Computed values

r²SCAN predicts that NaF (space group P63/mmc) has a mean atomic volume of 12.2 Å3/atom. Measurements on NaF (Fm-3m) find a volume of 12.49 Å³/atom (341 K, diffraction).
r²SCAN gives tetragonal rubidium cadmium indium phosphide RbCdIn2P3 (space group P4_2/mmc) a mean atomic volume of 28.0 Å3/atom.
r2SCAN+D4 gives orthorhombic bismuth antimonide BiSb (space group Pnma) (no spin) a mean atomic volume of 33.1 Å3/atom.
GGA-PBE gives monoclinic calcium chromium tin oxide Ca2CrSnO6 (space group P2_1/c) a mean atomic volume of 11.8 Å3/atom.
r2SCAN+U gives cubic perovskite TlNiF3 (space group Pm-3m) a mean atomic volume of 13.7 Å3/atom.
r2SCAN+U gives orthorhombic lithium manganese chloride Li2MnCl4 (space group Imma) a mean atomic volume of 20.6 Å3/atom.
r²SCAN gives tetragonal rubidium vanadium oxide RbV4O8 (space group I4/m) a mean atomic volume of 11.3 Å3/atom.
r²SCAN gives rhombohedral hafnium vanadium hydride HfV2H5 (space group R3) a mean atomic volume of 7.4 Å3/atom.
r2SCAN+rVV10 predicts that trigonal lithium scandium telluride LiScTe2 (space group P-3m1) has a mean atomic volume of 25.7 Å3/atom.
r²SCAN predicts that monazite-type CaSO4 (space group P2_1/c) has a mean atomic volume of 11.9 Å3/atom. In the lab, CaSO4 (Cmcm) shows a volume of 12.72 Å³/atom (diffraction).
GGA-PBE gives rhombohedral strontium yttrium telluride SrY2Te4 (space group R-3m) a mean atomic volume of 37.3 Å3/atom.
r²SCAN gives orthorhombic lithium barium calcium iodide Li2BaCaI6 (space group Amm2) a mean atomic volume of 34.9 Å3/atom.
r²SCAN predicts that tetragonal barium lead bismuth oxide Ba4PbBi2O10 (space group I4/mmm) has a mean atomic volume of 17.1 Å3/atom.
r²SCAN gives trigonal lithium hafnium arsenide Li2HfAs2 (space group P-3m1) a mean atomic volume of 18.4 Å3/atom.
r²SCAN gives orthorhombic WRePt2 intermetallic (space group Cmcm) a mean atomic volume of 15.0 Å3/atom.
r²SCAN gives tetragonal chromium niobium fluoride CrNbF6 (space group I4/mmm) a mean atomic volume of 17.1 Å3/atom. Experimentally, it has a volume of 16.22 Å³/atom (293 K, diffraction).